DFT results

Task: estimate the HLE17 result for K3SmAs2S8 (C2/c) (structure relaxed with r2SCAN+rVV10) (remark: 4f levels left out).
Answer: theoretical band gap 2.04 eV
As measured, K3SmAs2S8 (C2/c) has a band gap of 2.2 eV (UV/vis/NIR spectroscopy).

Task: estimate the BLYP result for perovskite rubidium cobalt fluoride.
Answer: formation energy -2.31 eV/atom

Q: What does r2SCAN meta-GGA give for tungsten oxytetrachloride (WOCl4) (I4)?
A: The volume is 25.6 Å³/atom.
Experimentally, it has a volume of 23.94 Å³/atom (diffraction).

Task: estimate the DFT-LDA result for K2ZnSn2Se6 (P4/ncc).
Answer: volume 27.5 Å³/atom
Experiment gives it a volume of 29.55 Å³/atom (293 K, diffraction).

Q: What does PBEsol-1/2 give for Li2ZnGe (F-43m) (on the r2SCAN structure)?
A: The theoretical band gap is 0.99 eV.

Q: What does B3LYP give for CaTe2O5 (P21/c)?
A: The theoretical band gap is 5.35 eV.

Q: What does CAM-B3LYP give for antifluorite sodium selenide (structure relaxed with r2SCAN+rVV10)?
A: The theoretical least direct gap is 5.68 eV.

Task: estimate the HSE06+D3 result for Heusler Mn2VAl (Fm-3m).
Answer: volume 14.3 Å³/atom

Q: What does DFT (PBE) give for xenotime terbium phosphate (remark: of the electrons alone, at long wavelengths)?
A: The refractive index is 1.82 and the birefringence is 0.117.
Experiment gives TbPO4 (I41/amd) a refractive index of 1.677 (at 589 nm, in the basal plane).

Task: estimate the r2SCAN0 result for thallium titanyl phosphate (TlTiO(PO4)) (Pna21).
Answer: electronic permittivity 3.78

Q: What does revPBE+D3 give for Heusler Ni2VSn (Fm-3m)?
A: The spin moment of V is 0.97 μB.

Q: What does HSE06 with spin-orbit coupling give for Tl6SI4 (P4/mnc) (structure relaxed with r2SCAN+rVV10)?
A: The theoretical least direct gap is 1.78 eV.
When it is measured, the band gap is 2.04 eV.

Q: What does revPBE+D3 give for alpha-zinc molybdate (remark: D3 may have made this false)?
A: The lattice constant a is 6.973 Å, the lattice constant b is 8.392 Å, the lattice constant c is 9.619 Å, the cell angle α is 96.84 degrees, the cell angle β is 106.43 degrees and the cell angle γ is 101.27 degrees.

Q: What does AM05 give for CsSmCdSe3 (Cmcm)?
A: The formation energy is -1.35 eV/atom.

Task: estimate the DFT (PBEsol) result for CeCoIn5 (P4/mmm).
Answer: formation energy -0.28 eV/atom

Task: estimate the r2SCAN+rVV10 result for cubic Laves phase GdPt2.
Answer: formation energy -1.14 eV/atom
As measured, it has a formation enthalpy of -299.9 kJ/mol (powder, direct synthesis calorimetry).

Task: estimate the HSEsol result for alpha-copper(I) thiocyanate.
Answer: theoretical least direct gap 3.66 eV
Experimentally, CuSCN (rhombohedral beta-CuSCN, R3m) has a smallest direct gap of 3.84 eV (film, UV-vis absorption).

Task: estimate the r2SCAN0 result for C40 vanadium disilicide.
Answer: Debye temperature 877 K
Experimentally, it has a Debye temperature of 560 K (calorimetric).

Q: What does BEEF-vdW give for Nb2CAs MAX phase (P63/mmc)?
A: The volume is 14.5 Å³/atom.

Q: What does r2SCAN0 give for 2H-tungsten diselenide (structure relaxed with r2SCAN+rVV10)?
A: The theoretical least direct gap is 2.61 eV.
Experiment gives WSe2 (P63/mmc) a smallest direct gap of 1.69 eV (as the energy of the A exciton, extrapolated to 0 K, by reflectance contrast spectroscopy, on a flake 20 nm thick).

Q: What does rev-vdW-DF2 give for orthorhombic zinc monoantimonide?
A: The isotropic shear modulus is 29.0 GPa, the isotropic Young's modulus is 72.6 GPa, the isotropic Poisson's ratio is 0.252, the elastic constant C11 is 80.6 GPa, the elastic constant C12 is 29.8 GPa and the elastic constant C13 is 30.1 GPa.
In experiments on ZnSb (Pbca), the shear modulus is 32.16 GPa (single crystal, 300 K, Hill average of ultrasonic elastic constants), the Young's modulus is 80.6 GPa (single crystal, 300 K, Hill average of ultrasonic elastic constants) and the Poisson's ratio is 0.253 (single crystal, 300 K, Hill average of ultrasonic elastic constants).

Task: estimate the OFR2 result for CsCl-type LuIr.
Answer: magnetic moment 0.00 μB/atom

Task: estimate the PET-OMATPES (a learned potential that was trained on r2SCAN), at its own relaxed structure and not DFT's result for TaPt3 (P21/m).
Answer: formation energy -0.77 eV/atom

Q: What does PBE0 give for KSb (P21/c) (structure relaxed with r2SCAN+rVV10)?
A: The theoretical least direct gap is 1.88 eV.
As measured, it has a band gap of 0.9 eV.